Computed values

ReB2-type manganese diboride was studied in DFT-r2SCAN, where its maximum atomic magnetic moment μ_max equals 0.60 μ_B, its spontaneous magnetization equals 0.00 T, its absolute DOS spin polarization at EF equals 0.00 % and its magnetic energy difference ΔE = E_other − EFM (lowest-energy other order) equals -11 meV per magnetic atom. In the lab, MnB2 (P6/mmm) shows an ordered moment of 2.6 μB (powder, for Mn, neutron diffraction) and a saturation moment per atom of 0.19 μB (per Mn atom, corrected for Mn3B4 impurity).

Within r²SCAN+rVV10, Sc2AlSbS6 [R-3] is found to have a D_calc of 3.36 g/cm3 and a cohesive energy of 4.74 eV per atom.

Li6LaSb3 [R-3m, #166] (elements: metals) was studied in DFT-r2SCAN, where its ΔE for the lowest-energy site swap of two unlike atoms equals 2.05 eV.

Ta9S [Amm2, #38] was studied in r²SCAN+D4, where its net spin moment equals 0.00 μ_B/atom.